Within GGA-PBE, Pd5InP (space group P4/mmm, No. 123) is found to have a lattice parameter a of 3.982 angstrom and a unit cell dimension c of 7.021 angstrom. Experiment gives Pd5InP (P4/mmm) a = 3.928, c = 6.917 Å (tetragonal).
Within optB86b-vdW, a sheet of WSSe (space group R3m) (5 layers) (remark: doubtful: so small a gap may close between the k-points) is found to have a computed energy band gap of 0.05 eV. Experimentally, WSSe (R3m) has an optical gap of 1.84 eV (film, 1 layer, photoluminescence band centre).
the Fe2GeS2Se(010) surface (space group Pc, No. 7) (d_slab = 11.2 Å) was studied in GGA-PBEsol (remark: doubtful), where its computed energy band gap equals 0.00 eV.
Within GGA-PBE, Zr at the Gd position in GdYSb2 (space group R-3m, No. 166) (on 1 of 7 sublattice sites) (remark: doubtful) is found to have a density of electronic states g(E) within roughly 0.4 eV on either side of the Fermi level of 0.387 states/eV per atom and an electron spin polarization in an energy window around EF of -53.22 %.
Within PET-OMat-S+D3(BJ) (machine-learned potential), a free-standing 2D crystal of BiSb3S3Te3 (space group Cm, No. 8) (N = 2 layers) is found to have a cleaving energy of 0.43 J/m².
A neutral Li-on-Te antisite in KLiTe (space group P4/nmm) (under +1.5% of biaxial strain in the (001) plane, 24-atom cell, from the pure elements) was studied in AM05 (remark: doubtful: it includes the strain energy of another functional's geometry), where its defect formation energy equals 4.68 eV.
Ni2AgTe4 (space group Fd-3m, No. 227) was studied in GGA-PBEsol, where its density of electronic states g(E) within roughly 0.4 eV on either side of the Fermi level equals 0.624 states/eV per atom.
the potassium fluoride(001) surface (space group Fm-3m, No. 225) (d_slab = 13.6 Å) was studied in GGA-PBEsol, where its ionisation energy equals 6.03 eV. Experimentally, KF (Fm-3m) has an ionisation energy of 10.44 eV (photoelectric threshold).
A free-standing 2D crystal of ordered Sn0.5Ge0.5S (space group Pmc2_1, No. 26) (N = 5 layers) was studied in rev-vdW-DF2 (remark: doubtful), where its EA equals 3.39 eV.
Within r2SCAN+SOC, LiAuAsCl (space group Pmmn, No. 59) (remark: doubtful: the k-mesh, or the interpolation on it, may be too coarse) is found to have a density of electronic states g(E) within roughly 0.2 eV on either side of the Fermi level of 0.132 states/eV per atom.
Within PW91, the tantalum pentoxide(010) surface (space group Cmmm, No. 65) (d_slab = 13.0 Å) (remark: doubtful: it includes the strain energy of another functional's geometry) is found to have a specific surface energy of 0.54 J/m².
Within PET-OMat-S (machine-learned potential), PbSi2GeSn2 (space group P3m1) is found to have an elastic stiffness c44 of 25.12 GPa, a largest normal-mode wavenumber at the simulation cell's Brillouin-zone center of 315.6 1/cm and an alloy formation enthalpy from the P3m1 parent compounds Si3GeSn2 and Pb3GeSn2 of 60.23 meV atom⁻¹.
Within vdW-DF-C09, O at the N position (next to 4 Al) in ordered Ga0.5Al0.5N (space group P-4m2, No. 115) (O doping level: 25%) is found to have a computed width of the largest electronic gap close to EF of 1.677 eV and a computed highest occupied to lowest unoccupied eigenvalue gap of 0.000 eV.
Within GGA-PBE, the VWSi4(010) surface (space group Cmmm, No. 65) (d_slab = 11.7 Å) (remark: doubtful: it includes the strain energy of another functional's geometry) is found to have a specific surface energy of 2.36 J/m².
A neutral Ga-on-In antisite defect in ordered In0.25Ga0.75Sb (space group P-4m2, No. 115) (32-atom supercell, referenced to the pure elements) was studied in revPBE+D3(BJ) (remark: doubtful: it includes the strain energy of another functional's geometry), where its defect formation energy equals -0.15 eV.
the ilmenite lithium niobate(0001) surface (d_slab = 18.9 Å) was studied in MACE-MPA-0 (machine-learned potential), where its specific surface energy equals 0.36 J/m².
ScTaB4 (space group Pmmm, No. 47) was studied in GGA-PBEsol, where its lattice parameter a equals 3.085 angstrom, its cell length b equals 3.357 angstrom and its unit cell dimension c equals 5.357 angstrom.
Within GGA-PBE, a neutral Cl vacancy in Sr2NCl (space group R-3m) (under +1% of biaxial strain in the (0001) plane, 28-atom cell) (remark: doubtful) is found to have a net μ_spin per cell of 0.000 μB and a largest on-site spin moment of 0.000 μB.
Within DFT-LDA, the ordered Al0.5Ga0.5P(11-20) surface (space group P3m1, No. 156) (d_slab = 7.8 Å) is found to have an ionisation energy of 5.89 eV.
Cd at the Mg position (site 6 of 7) in Mg10InAs (space group Amm2, No. 38) (Cd doping level: 3.33%) was studied in GGA-PBEsol, where its density of electronic states g(E) within roughly 0.4 eV on either side of the Fermi level equals 0.391 states/eV per atom.
Within DFT-LDA, Ge4SSe3 (space group Pm) is found to have an E_form of -0.27 eV per atom.
Within PET-OMat-S (machine-learned potential), a neutral S vacancy (site 1 of 3) in Pb3S2Se (space group P-1, No. 2) (36-atom supercell, referenced to the pure elements) is found to have a defect formation energy of 2.24 eV.
the Mg4GaBi(11-20) surface (space group R-3m, No. 166) (d_slab = 4.7 Å) was studied in PET-MAD-S 1.6 (machine-learned potential), where its specific surface energy equals 0.60 J/m².
the lithium hexafluorohafnate(10-10) surface (space group P-31m, No. 162) (d_slab = 12.9 Å) was studied in GGA-PBE, where its EA equals 1.00 eV.